Calculated properties

crystal & space group & case & experimental value & functional & remark & volume [Å³/atom] \\
\hline
PbGe2C & No. 156 & -2% biaxial strain parallel to (0001) & - & rev-vdW-DF2 & - & 19.6 \\
intermetallic Au2In & No. 38 & - & - & DFT-PBE & - & 20.2 \\
CsSnIBr2 & P4/mmm & +1% uniaxial strain along [110] & - & DFT-PBE & - & 44.2 \\
manganese oxide MnO & No. 131 & - & MnO (Fm-3m): volume 10.97 Å³/atom (diffraction) & PBE+U & not the ground state; doubtful & 14.0 \\
Mg6CdZnO8 & P4/mmm & +2% uniaxial strain along [001] & - & SevenNet-l3i5 (machine-learned potential) & - & 10.5 \\
MoSSe & P-6m2 & - & - & DFT (LDA) & - & 18.1 \\
potassium hydride KH & No. 225 & - & volume 23.15 Å³/atom (diffraction) & DFT-PBE & - & 23.1 \\
ordered SnS0.5Se0.5 & No. 166 & - & - & DFT-PBE & - & 26.3 \\
ordered Hf0.5Ti0.5Si2 & No. 38 & uniaxially strained by -1% along [001] & - & SevenNet-0 (machine-learned potential) & - & 15.5 \\
NbCl5 & P21/c & - & volume 26.72 Å³/atom (diffraction) & optB88-vdW & - & 27.1 \\
titanium niobium aluminum carbide Ti3Nb3Al2C4 & No. 156 & uniaxially strained by +2% along [11-20] & - & DFT-PBEsol & - & 12.9 \\
strontium oxide SrO & No. 129 & - & SrO (Fm-3m): volume 17.01 Å³/atom (diffraction) & rev-vdW-DF2 & - & 16.7 \\
intermetallic Pd2Au & No. 71 & - & - & PET-MAD-S 1.6 (machine-learned potential) & - & 15.9 \\
hcp Hf & - & -1.5% biaxial strain parallel to (10-10) & unstrained Hf (P63/mmc): volume 22.38 Å³/atom (diffraction) & DFT-PBE & - & 22.2 \\
W3CrN4 & C2/m & at 10 GPa & - & DFT (r2SCAN) & - & 9.5 \\
In3GaN4 & P3m1 & - & - & DFT-PBEsol & - & 14.5 \\
bismuth arsenide BiAs & No. 186 & - & - & PET-MAD-S 1.6 (machine-learned potential) & - & 33.8 \\
TmNi2As2 & P3221 & - & - & DFT-PBE & - & 17.6 \\
Li2CdSiS4 & I-4 & -3% uniaxial strain along [001] & - & PBE+D3(BJ) & - & 20.0 \\
intermetallic NaAg2 & No. 227 & - & volume 20.72 Å³/atom (diffraction) & vdW-DF-cx & - & 20.4 \\
HfZrTiO6 & P3m1 & - & - & SevenNet-0 (machine-learned potential) & - & 10.6 \\
palladium platinum nickel silicide PdPtNi2Si4 & No. 6 & uniaxially strained by +3% along [010] & - & DFT (r2SCAN) & - & 13.6 \\
α-AlF3 & No. 167 & +1% biaxial strain parallel to (0001) & unstrained AlF3 (R-3c): volume 10.90 Å³/atom (diffraction) & DFT-PBE & - & 11.8 \\
CaGe2O5 & P-1 & -1.5% uniaxial strain along [010] & unstrained CaGe2O5 (P-1): volume 11.35 Å³/atom (diffraction) & rigid-ion Morse (force field) & - & 11.8 \\